Computed values

| formula | space group | case | method | remark | result | experimental value |
|---|---|---|---|---|---|---|
| Be2ZnCdSe4 | I-4 | - | PBEsol | without LO-TO splitting | highest optical phonon frequency at Γ 515 cm-1 | - |
| Cu3Si | Pm-3m | - | HSE06 | - | lowest optical phonon frequency at Γ (imaginary shown as negative) 137.9 cm-1 | - |
| epsilon-InSe | P-6m2 | +2.4% biaxial strain in the (0001) plane, other dimensions held | r2SCANh | - | calculated smallest valence-to-conduction band gap at the same k-point 0.915 eV | unstrained InSe (P-6m2): band gap 1.31 eV (4 K, near-band-edge photoluminescence peak) |
| Ca4Se2BrCl3 | Cm | - | GW (G0W0 from r2SCAN) | - | calculated VBM–CBM gap 5.72 eV | - |
| CaHgCl2 | R-3m | [0001]–[11-20] shear strain: +1.12% | r2SCAN | - | avg. NN distance rNN 3.039 Å; shortest center-to-vertex distance in the Cl coordination polyhedron 2.739 Å; longest Cl bond length in the first coordination shell 2.739 Å | - |
| MnP-type PdSn | - | - | PBEsol | - | volume per atom 19.0 A^3/atom | volume 18.74 Å³/atom (diffraction) |
| BeSeO4 | I-4 | - | r2SCAN | - | volume per atom 12.9 A^3/atom | - |
| Ag4Zn2Ge | Cmmm | - | HSE03 | - | volume per atom 17.8 A^3/atom | - |
| Au3Si | Pm-3m | - | vdW-DF-C09 | - | volume per atom 16.9 A^3/atom | - |
| Ga2TeS | P6_3mc | external pressure of 3 GPa | HSE06+D3 | - | lattice parameter along the a axis 3.778 Å; lattice parameter c 15.64 Å; density 5.136 g cm⁻³; avg. NN distance rNN 2.441 Å; shortest center-to-vertex distance in the S coordination polyhedron 2.386 Å; longest S bond length in the first coordination shell 2.386 Å | - |
| InAlTe3 | C2/m | - | MACE-MPA-0+D3(BJ) (machine-learned potential) | - | volume per atom 31.8 A^3/atom | - |
| In3Al4P7 | R3m | - | r2SCAN | - | lowest optical phonon frequency at Γ (imaginary shown as negative) 39.00 cm-1; lattice thermal conductivity (κxx + κyy + κzz)/3 at 300 K 32.90 W/m-K; lattice thermal conductivity perpendicular to the c axis at 300 K 40.29 W/m-K; lattice thermal conductivity κL along c at 300 K 18.13 W/m-K; average lattice thermal conductivity of the isotopically pure crystal at 300 K 33.01 W/m-K | - |